Computed values

HSE06+D3 run on Bi₂H₂ClI₃ in P3m1, no. 156 (remark: without LO-TO splitting) finished: highest Γ-point phonon frequency = 785 cm⁻¹
HSE06+D3(BJ) run on tantalum disulfide (TaS₂) in R3̄m, no. 166, -1.6% isotropic strain within the (0001) plane (remark: without LO-TO splitting) finished: highest Γ-point phonon frequency = 410 cm⁻¹; vs experiment: unstrained TaS2 (2H, P63/mmc): highest zone-centre phonon = 404 cm⁻¹ (single crystal, 300 K, Raman spectroscopy)